According to r2SCAN+U+rVV10, Mn2WO7 (P-1) has a calculated minimum direct band gap of 0.90 eV.
At the DFT-HSE06 level, BaTeO3 (P2_1/m, no. 11) shows a calculated minimum direct band gap of 3.89 eV, a density of 5.50 g cm⁻³ and an E_hull (compound itself excluded from the hull) of -28 meV per atom. Experimentally, it has a smallest direct gap of 3.8 eV (powder, diffuse reflectance).
According to r2SCAN+U, Be2VO4 (Cmce, no. 64) has a calculated minimum direct band gap of 1.53 eV.
At the DFT-HSE06 level, Ca10(PO4)6S (P-3, no. 147) shows a calculated minimum direct band gap of 5.20 eV.